Simulation summary

- Zr35Te [P-6m2]: r²SCAN K0 95 GPa
- Al2CsHf2N10Sc5 [P-3m1]: r2SCAN+rVV10 K0 182 GPa
- beta-Mo2NdO8Rb: r2SCAN+rVV10 K0 38 GPa
- B6CdMo6 [I-4m2]: r²SCAN K0 221 GPa
- N2TeZr2 [P6_3/mmc]: r²SCAN K0 141 GPa
- Au5Co15N4 [P-3m1]: r²SCAN K0 197 GPa
- (NH4)2Cd(NH3)2(C2O4)Cl2 [P2/c]: r2SCAN+rVV10 K0 30 GPa
- zirconium cobalt (ZrCo) [Cmcm]: r²SCAN K0 128 GPa [observed: ZrCo (Pm-3m): bulk modulus = 140 GPa (polycrystal, 296 K, ultrasonic)]
- Ba2In4O3Sc6Y2 [I4/mmm]: r²SCAN K0 52 GPa
- Ni16O32Si7V [P-43m]: r2SCAN+U K0 221 GPa
- Mo5N15Ti11 [I4mm]: r²SCAN K0 310 GPa
- N9SrY2Zr6 [C2/m]: r²SCAN K0 216 GPa